potassium fluoride (space group Fm-3m, no. 225) by r²SCAN0 → computed band gap 9.49 eV; vs measured: band gap 10.7 eV (rocksalt)
GaNbO3 (space group P2_1/m, no. 11) by r²SCAN → computed band gap 0.00 eV
Re3Se4Cl (space group P-1, no. 2) by DD-r²SCANH with spin-orbit coupling → computed band gap 1.69 eV; vs measured: band gap 1.58 eV (scanning tunnelling spectroscopy)
tellurium trioxide (space group Fd-3m, no. 227) by HSE06 → computed band gap 2.18 eV; vs measured: TeO3 (R-3c): band gap 3.1 eV (reanalysis of a published diffuse reflectance spectrum)